## SnTeS4 [C2/m, monoclinic], atomically thin sheet, 1L nanosheet
SG4 results
hole effective mass (harmonic mean over directions): 0.486 m0

## HfCo6Zn5, (010) film, about 12 Å thick ({110} on the underlying cubic axes)
r2SCAN results
remark: doubtful: a missing or small moment may come from starting with too little spin, or none
work function Φ: 4.69 eV

## Sc2BiS [R-3m], (11-20) surface, 5.7 Å film
rev-vdW-DF2 results
remark: doubtful: it includes the strain energy of another functional's geometry
surface energy per unit area: 1.02 J/m^2

## Al2MnCr [P4mm, tetragonal], (110) face, 6.1 Å thick layer
HSE06 results
density of states within about 0.2 eV of the Fermi energy: 0.254 states/eV per atom

## AlAuTi [P-6m2, hexagonal], (11-20) face, 4.3 Å thick layer
r2SCAN+SOC results
remark: doubtful
density of states within about 0.2 eV of the Fermi energy: 1.234 states/eV per atom

## TiNb2Ge6 [C222], (001) surface, 20.3 Å film
HSE06 results
theoretical band gap: 0.00 eV

## fluorite-type Al2Pt, vanadium replacing Pt, substitution level 1/8
TM results
density of states within about 0.4 eV of the Fermi energy: 0.493 states/eV per atom
spin polarization near the Fermi level: -3.13 %
net magnetic moment of the simulation cell (spin only): 1.349 μ_B
largest atomic spin magnetic moment: 0.970 μ_B

## spinel TiS2
SG4 results
compression modulus: 52 GPa
experiment: TiS2 (P-3m1): bulk modulus = 45.9 GPa (by x-ray diffraction under pressure)

## HgPo [P3_121, trigonal], (10-10) face, 9.3 Å thick layer
rev-vdW-DF2 results
theoretical band gap: 0.00 eV

## AlRhRuNb [P4mm, tetragonal], (110) face, 6.3 Å thick layer
r2SCAN+SOC results
work function Φ: 4.53 eV

## Ga2SbBi [P-4m2, tetragonal], neutral vacancy on the Bi sublattice (V(Bi)), 32 atoms per supercell
r2SCAN results
remark: doubtful
net magnetic moment of the simulation cell (spin only): 0.210 μ_B
largest atomic spin magnetic moment: 0.019 μ_B

## Ti2NbSb, (110) film, about 10 Å thick (on the ordered crystal's own axes), with P for the outermost Sb
HSEsol results
work function Φ: 4.07 eV

## Ga2Pd7Sc [I4/mmm, tetragonal], (100) face, 6.0 Å thick layer
r2SCAN results
surface energy per unit area: 1.62 J/m^2

## PuCaO4 [R-3m, rhombohedral]
PBEsol results
formation energy from the elements: -2.92 eV atom⁻¹

## Ba3IrO6 [C2/m], (010) surface, 9.0 Å film
HISS results
remark: not the ground state; doubtful: it includes the strain energy of another functional's geometry
surface energy per unit area: 0.96 J/m^2

## IrCo3La2 [R-3m, rhombohedral]
MACE-MPA-0 (machine-learned potential) results
G_VRH: 19.17 GPa
modulus of elasticity (Hill average): 54.48 GPa
maximum zone-centre phonon frequency ω_max of the modelled cell: 185.3 cm-1
ΔE_mix vs. Fd-3m LaIr2 and Fd-3m LaCo2: -21.00 meV atom⁻¹
isotropic Poisson ratio (VRH): 0.420
aggregate compressional wave velocity V_P: 3.669 km/s

## Sc2Sr2O5 [C2/m, monoclinic]
r2SCAN+rVV10 results
hole effective mass (harmonic mean over directions): 1.400 m0

## Nb2Y2C3 [C2/m, monoclinic], (110) face, 9.7 Å thick layer
optB86b-vdW results
work function Φ: 2.72 eV

## GaAlTeSe [P3m1]
r2SCAN+D3(BJ) results
a-axis lattice constant: 3.916 angstrom
cell length c: 33.38 angstrom

## AuCsTe [Pmma, orthorhombic], neutral Cs-on-Au antisite defect (Cs(Au)), 24 atoms per supercell
HSE06 results
theoretical widest DOS gap near the Fermi level E_F: 2.161 eV
theoretical occupied-unoccupied gap: 2.161 eV

## UCdO4 [Cmmm], neutral U vacancy, 24-atom cell, from the pure elements
MACE-MPA-0 (machine-learned potential) results
ΔE_f: 20.10 eV

## Mo2TaS3Se3 [Cm, monoclinic], atomically thin sheet, N = 2 layers
HISS results
density of states within about 0.2 eV of the Fermi energy: 0.230 states/eV per atom

## Cd4HgS4Te [Imm2], (100) surface, 4.2 Å film
PBEsol results
CBM depth below vacuum: 4.03 eV

## In12NiCo [I4/mmm, tetragonal]
PBEsol results
density of states within about 0.4 eV of the Fermi energy: 0.547 states/eV per atom
ΔE_mix vs. P4/mmm NiIn6 and P4/mmm CoIn6: 0.170 meV atom⁻¹

## ZnCd4Se4Te [Cm, monoclinic], neutral vacancy on the Se sublattice (V(Se)) (site 2 of 4), 30-atom cell, chemical potentials of the pure elements
HSE06 results
remark: doubtful: it includes the strain energy of another functional's geometry
ΔE_f: 3.04 eV

## AlGa2PAs2 [C2, monoclinic]
HSE06 results
theoretical widest DOS gap near the Fermi level E_F: 2.066 eV
theoretical occupied-unoccupied gap: 2.066 eV

## Bi2PbPo4 [R-3m, rhombohedral], atomically thin sheet, N = 2 layers
HSE06 results
IP: 4.93 eV

## ScTe [P63/mmc], Cl substituting for Te (site 2 of 2), 1 in 16
r2SCAN+D3(BJ) results
density of states within about 0.4 eV of the Fermi energy: 0.678 states/eV per atom

## In7GaTe2Se6 [P3m1], neutral Ga-on-Se antisite (site 6 of 6), 48-atom cell, from the pure elements
rVV10 results
ΔE_f: 2.52 eV

## Zn3Mg2S4Se [Imm2, orthorhombic]
HSE06 results
formation energy from the elements: -1.17 eV atom⁻¹

## Bi2AuCa [P4/nmm, tetragonal], (100) face, 11.7 Å thick layer
r2SCAN+SOC results
surface energy per unit area: 0.49 J/m^2

## InAuHf [I4/mmm, tetragonal]
PET-OMat-S (machine-learned potential) results
formation energy from the elements: -0.36 eV atom⁻¹